First-principles data

Compound  Space group  Case  Functional  Remark  Result  experiment
Bi2 P2 Ti3 Zr1  P3m1  -  DFT (LDA)  without LO-TO splitting  highest optical phonon frequency at Γ 420 cm⁻¹  -
Co1 P1 Se4  C2/m  -  PBEsol+DMFT  -  maximum long-time d-shell magnetic moment in the paramagnetic phase 0.070 Bohr magnetons; largest instantaneous d-electron local moment 1.331 Bohr magnetons  -
Li1 Rb1 Se1  P4/nmm  -  PET-OMat-S+D3(BJ) (machine-learned potential)  without LO-TO splitting  highest optical phonon frequency at Γ 358 cm⁻¹  -
ordered Sn$_{0.2}$Ge$_{0.2}$Si$_{0.6}$  C2/m  -  GFN1-xTB (tight binding)  -  average volume per atom 24 Å3/atom  -
Pb1 Te5 Zn4  R$\bar{3}$m  -  DFT-PBEsol  doubtful  D(E) averaged from about 0.2 eV below to about 0.2 eV above E$_{F}$ 0.307 states/eV per atom  -
S2 Se2 Sn1 Ti1  P$\bar{3}$m1  -  r²SCAN+rVV10  doubtful: the gap is so narrow that the bands may be inverted  m$_{e}$* 0.82 m_e  -
RbCaVI2Cl4  C2  spins alternating (110) planes  DFT-HSE06  -  theoretical band-gap energy 2.7 eV  -
tantalum metal (Ta)  Cccm  -  DFT-HSE06  -  theoretical band-gap energy 0.0 eV  Ta (Im-3m): band gap 0 eV (a metal, no gap)
ordered Ta$_{0.75}$Nb$_{0.25}$Ru  I4/mmm  uniaxially strained by -1.6% along [110]  revTPSS  -  D(E) averaged from about 0.2 eV below to about 0.2 eV above E$_{F}$ 0.805 states/eV per atom  -
As1 Mn1 O1 Rh1  Pmmn  ++−− spin pattern  DFT-PBEsol  -  nearest-neighbor distance averaged over all atoms 2.205 Å  -
Bi2 Mg1 O4  C2/m  -  MACE-MPA-0 (machine-learned potential)  -  heat of formation -1.7 eV atom⁻¹  -
In3 S4 Sb1 Te2  Cm  -  PET-OMAD-S+D3(BJ) (machine-learned potential)  -  average volume per atom 29 Å3/atom  -
indium disilicate (In$_{2}$Si$_{2}$O$_{7}$)  P2$_{1}$/m  at the lattice parameters of Y$_{2}$Si$_{2}$O$_{7}$  EV93  -  m$_{e}$* 0.36 m_e  -
CrRu2Rh6  C2/m  +2.4% biaxial strain in the (001) plane  DFT-r2SCAN  -  average volume per atom 14 Å3/atom  -
Br2 H2 Si1  C2/c  -  HISS  -  theoretical smallest direct gap 6.804 eV; directionally averaged hole effective mass (harmonic mean) 2.939 m_e  -
Al1 As2 Ga5 In2 P6  Pm  at the lattice parameters of In$_{2}$AlGa$_{5}$P$_{6}$Sb$_{2}$  DFT-r2SCAN  -  nearest-neighbor distance averaged over all atoms 2.449 Å; average distance from the As site to its 4 nearest neighbors 2.499 Å  -
Ge6 Hf1 Ni6  P6/mmm  -  GAM  -  D(E) averaged from about 0.4 eV below to about 0.4 eV above E$_{F}$ 0.588 states/eV per atom  -
F6 Fe1 Ga1 Rb1  P312  -  DFT-r2SCAN  -  average volume per atom 17 Å3/atom  -
Cu1 In2 Na1 Se4  Ama2  -  Hartree-Fock  doubtful: it includes the strain energy of another functional's geometry  energy difference ΔE with respect to the I$\bar{4}$2m ordered configuration 55.19 meV per atom  -
Cd1 Cl6 Cs1 La1  P312  -  DFT-r2SCAN  doubtful  directionally averaged hole effective mass (harmonic mean) 6.191 m_e  -
HfCuF6  R-3  -  PBEsol+DMFT  -  maximum long-time d-shell magnetic moment in the paramagnetic phase 0.960 Bohr magnetons; largest instantaneous d-electron local moment 0.981 Bohr magnetons  -
rubidium hydrogen selenide (RbHSe)  P2$_{1}$/m  -  rev-vdW-DF2  -  theoretical band-gap energy 2.5 eV  -
Hg1 Mg3 Se8 Zn4  P3m1  -  DFT-HSE06  -  theoretical band-gap energy 1.5 eV  -
Co4 Ir2 Mo1 W1  Amm2  -  DFT-r2SCAN  doubtful  average volume per atom 13 Å3/atom  -